First-principles data

K2AuAgO4(010) (Amm2, orthorhombic), 8.6 Å slab; r²SCAN; electron affinity 3.33 eV
Na2LiPSe4 (I-4), (100) surface, 7.1 Å film; HISS; theoretical band gap 3.36 eV
Mo3Se3I (R-3, rhombohedral), neutral Se-on-I antisite defect, 28-atom supercell; BEEF-vdW; density of states within about 0.4 eV of the Fermi level 0.553 states/eV per atom
Ti3Mo3Ge2Si(10-10) (P-62m, hexagonal), 18.1 Å slab; HSE06; theoretical band gap 0.00 eV
zircon-type gadolinium orthovanadate(100), 7.2 Å slab; PET-OMat-S (machine-learned potential); surface energy 0.47 J/m²
Sb2SSe2 (R-3m, rhombohedral), two-dimensional structure, layer count 1; LDA; cleavage energy 0.32 J/m²
Ca2LaRuO6 (R-3, rhombohedral), Re atom occupying a Ru lattice site, 1-in-4 replacement; WC (remark: doubtful); theoretical widest gap near the Fermi level 0.216 eV; theoretical gap between filled and empty levels 0.000 eV
SrMgNiGa (R3m, rhombohedral), neutral Ni-on-Mg antisite defect, 32-atom supercell; r²SCAN+rVV10; density of states within about 0.4 eV of the Fermi level 0.605 states/eV per atom
Ti5MoCu2 (I4/mmm, tetragonal); r²SCAN; lattice constant a 4.462 Å; lattice constant c 12.29 Å
kagome-staircase nickel orthovanadate, Hf atom occupying a vanadium lattice site, 1-in-4 replacement; r²SCAN; lattice constant a 5.882 Å; lattice constant b 11.49 Å; lattice constant c 8.291 Å; mean distance from the doped site to its 4 nearest neighbours 1.956 Å; change in volume per atom 2.301 %
Ta2CSi (P63/mmc, hexagonal), neutral C-on-Si antisite defect, 32-atom supercell, referenced to the pure elements; r²SCAN; formation energy 1.95 eV
YbPb (P4/mmm); HSE06 (remark: doubtful: it includes the strain energy of another functional's geometry); formation energy -0.53 eV per atom; vs experiment: formation enthalpy -130 kJ/mol (300 K, direct synthesis calorimetry)
Sr3CaSe4 (Pm-3m, cubic); HSE06; theoretical widest gap near the Fermi level 3.012 eV; theoretical gap between filled and empty levels 3.012 eV
AgCuO2(010) (P21/c, monoclinic), 6.5 Å slab; HISS; theoretical band gap 0.70 eV
Cs2LiFeCl6(110) (Fm-3m, cubic), 7.1 Å slab; HSE12s (remark: not the ground state); ionization energy 7.89 eV
Mg2CdHg2Te5 (C222, orthorhombic); HISS (remark: doubtful: it includes the strain energy of another functional's geometry); energy of mixing from Mg2Cd3Te5 and Mg2Hg3Te5 in the I-4m2 structure 1.242 meV/atom
Sc4TiSb5(100) (I4/mmm, tetragonal), 8.1 Å slab; PBEsol; density of states within about 0.2 eV of the Fermi level 0.580 states/eV per atom
K4CdBr6 (R-3c), neutral K interstitial, 44-atom cell; r²SCAN; net spin moment of the cell 1 μB; largest spin moment on one atom 0.436 μB
HfW3Mo4N8 (Pm, monoclinic); PBEsol; density of states within about 0.4 eV of the Fermi level 0.390 states/eV per atom
Ba3HfFe2O9 (P-3m1), neutral O vacancy (next to 2 Fe), 30-atom cell; r²SCAN; net spin moment of the cell 18 μB; largest spin moment on one atom 3.769 μB
In3Ga5Sb8 (Pmm2, orthorhombic), neutral Ga-on-In antisite defect (site 3 of 3), 32-atom supercell, referenced to the pure elements; HSE06 (remark: doubtful: it includes the strain energy of another functional's geometry); formation energy -0.12 eV
La2GeI2 (R-3m, rhombohedral), two-dimensional structure, number of layers: 2; r²SCAN+D3(BJ); cleavage energy 0.21 J/m²
tetragonal gadolinium molybdate; PBEsol; formation energy -2.55 eV per atom
MoPd4 (R-3m), (10-11) surface, 9.5 Å film; PBEsol (remark: doubtful); density of states within about 0.2 eV of the Fermi level 1.316 states/eV per atom